| compound | symmetry | case | method | remark | result | measured |
|---|---|---|---|---|---|---|
| vacancy-ordered double perovskite cesium tellurium chloride | Fm-3m | - | r2SCAN+rVV10 | without LO-TO splitting | highest zone-center phonon 285 cm-1 | highest zone-centre phonon = 289 cm⁻¹ (single crystal, Raman) |
| Nb2NiRuSn2 | I-42d | - | HSE06 with spin–orbit coupling | - | undoped carriers of each sign (300 K) 2.2e+14 per cm³; undoped carriers of each sign (600 K) 2.4e+17 per cm³; undoped carriers of each sign (900 K) 4.2e+18 per cm³ | - |
| CNAS (NbAl₃Ca₃Si₂O₁₄) | - | at 300 K | r²SCAN | - | frequency below which heat is carried in 100 nm grains (50%) 130 cm-1; frequency below which heat is carried in 100 nm grains (90%) 479 cm-1 | - |
| melilite-type Be₂La₂GeO₇ | - | - | r²SCAN | - | highest polar longitudinal frequency 992 cm-1 | - |
| Al₃SnB₄O₁₂ | R32 | - | r²SCAN | may be too low, without LO-TO splitting | highest phonon frequency 1437 cm-1 | - |
| double perovskite TiZnGd₂O₆ | - | - | r²SCAN | - | vibrational free energy (50 K) 59 meV/atom; vibrational free energy (100 K) 57 meV/atom; vibrational free energy (200 K) 47 meV/atom; vibrational free energy (298 K) 28 meV/atom; vibrational free energy (600 K) -65 meV/atom; vibrational free energy (1000 K) -246 meV/atom | - |
| RbLiMoO4 | Cc | - | r²SCAN | - | mean phonon frequency (Rb) 73 cm-1; mean phonon frequency (Li) 437 cm-1; mean phonon frequency (Mo) 290 cm-1; mean phonon frequency (O) 418 cm-1 | - |
| Al₃GaAs₄ | P-43m | at 300 K | r²SCAN | - | median free path (heat carriers) 300 nm; median speed (heat carriers) 2.8 km/s; median lifetime (heat carriers) 100 ps | - |
| Ruddlesden-Popper Fe₂Sr₃O₆ | I4/mmm | at 300 K | r2SCAN+U | - | lattice thermal conductivity (a) 5.6 W/(m K); lattice thermal conductivity (b) 5.6 W/(m K); lattice thermal conductivity (c) 4.2 W/(m K) | - |
| HfMn₃Ba₄O₁₂ | R-3m | - | r2SCAN+U | - | highest phonon frequency 797 cm-1; mean phonon frequency 328 cm-1; Debye temperature of the mean phonon frequency 630 K; widest phonon gap 38 cm-1; zero point energy 61.1 meV/atom; isochoric specific heat at 298 K 0.363 J/(g K) | - |
| strontium borophosphate (SrBPO₅) | P3₁21 | - | r²SCAN | - | highest mode slope 5.0 cm-1/GPa; highest mode Gruneisen parameter 0.40; least Gruneisen parameter of modes from 50 cm-1 -0.5; bulk modulus 98 GPa | - |
| Bi₂SeS₂ | Immm | - | r2SCAN with spin–orbit coupling | The undoped crystal's own electrons and holes change the coefficient by 10 μV/K or more up to 10¹⁹ per cm³ at 600 K and up to 10²⁰ at 900 K, and the second set's often at heavier doping and lower temperature too. Those values, of which some even have their sign reversed, hang on the gap, and on giving electrons and holes the same relaxation time. r2SCAN usually makes a gap too narrow. HSE06 gives these bands a gap of 0.41 eV | undoped conductivity over relaxation time (c, 300 K) 0.0018 ×10¹⁸ per Ω m s; undoped conductivity over relaxation time (c, 600 K) 0.16 ×10¹⁸ per Ω m s; undoped conductivity over relaxation time (c, 900 K) 0.98 ×10¹⁸ per Ω m s | - |